Computed values

According to a Pourbaix diagram (r²SCAN, with tabulated energies of ions and oxides), TaW8 [#139] (pH: 0) has an aqueous decomposition free energy ΔG_pbx at 0.34 V and pH 0 of 2.86 eV atom⁻¹, a dissolved plus gaseous atom fraction on an O- and H-free basis (pH = 0, E = 0.34 V) of 0.00 % and a PBR based on oxygen-containing solid products (pH 0, 0.34 V) of 3.3.